Calculated properties

* CuAl (Pm-3m): EAM (force field) mean atomic volume 14 Å^3/atom [lab value: CuAl (C2/m): volume = 14.03 Å³/atom (diffraction)]
* ZrTe2 (P-3m1), at 2 GPa: r2SCAN+rVV10 mean atomic volume 29 Å^3/atom
* Mo2SSe3 (P3m1): PBE+D3(BJ) mean atomic volume 19 Å^3/atom
* titanium monosilicide (TiSi) (Cmmm), +0.8% uniaxial strain parallel to [001]: PBEsol mean atomic volume 14 Å^3/atom